First-principles data

RPBE predicts that Cu12La7O36Sr5 (C2) (compare: mixture) has a volume calculated with the RPBE functional of 12.10 Å3/atom and a ΔEf (RPBE) of -1.545 eV atom⁻¹.
RPBE gives HfV2 (I41/amd) (compare: elements) a volume calculated with the RPBE functional of 16.94 Å3/atom, a ΔEf (RPBE) of 0.031 eV atom⁻¹ and a maximum local magnetic moment (RPBE) of 0.00 Bohr magnetons. As measured, HfV2 (Fd-3m) has a volume of 16.97 Å³/atom (diffraction).
RPBE predicts that CoTaTe2 (P21/c) (compare: structure) has a volume calculated with the RPBE functional of 30.98 Å3/atom, a ΔEf (RPBE) of -0.316 eV atom⁻¹ and a maximum local magnetic moment (RPBE) of 0.00 Bohr magnetons. In experiments on CoTaTe2 (P21/c), the volume is 22.21 Å³/atom (298 K, diffraction).
RPBE predicts that TiRe4OsN2 (P-3m1) (compare: mixture) has a volume calculated with the RPBE functional of 12.42 Å3/atom and a ΔEf (RPBE) of -0.315 eV atom⁻¹.